DFT results

GW (G₀W₀@r2SCAN) predicts that MgCuAgHfTe4 (I-4) has a computed band gap of 1.84 eV.
DD-r2SCANH predicts that tetragonal KNa2CuO2 (I4/mmm, no. 139) has a computed band gap of 4.85 eV.
HSE06 gives monoclinic AlHF2 (C2/c, no. 15) a computed band gap of 7.51 eV.
Experiment gives unstrained Sc2O3 (cubic, Ia-3) a band gap of 6.0 eV. DD-r2SCANH gives orthorhombic Sc2O3 (Pbcn, no. 60) (in the In2O3 lattice) a computed band gap of 6.06 eV.
HSE06 gives rhombohedral Mg2HgZn2S5 (R3m, no. 160) a computed band gap of 2.21 eV.
In experiments on BaS3 (P-421m), the band gap is 2.51 eV (nanostructure, diffuse reflectance). HSE06 predicts that BaS3 (P-421m) has a computed band gap of 2.48 eV.
HSE06 predicts that Hf2Cr3Mn (R-3m) (+3.6% uniaxial strain along [11-20]) has a computed band gap of 0.00 eV.
B1WC predicts that InGa3P3As (Amm2) (-0.5% uniaxial strain along [001]) has a computed band gap of 1.81 eV.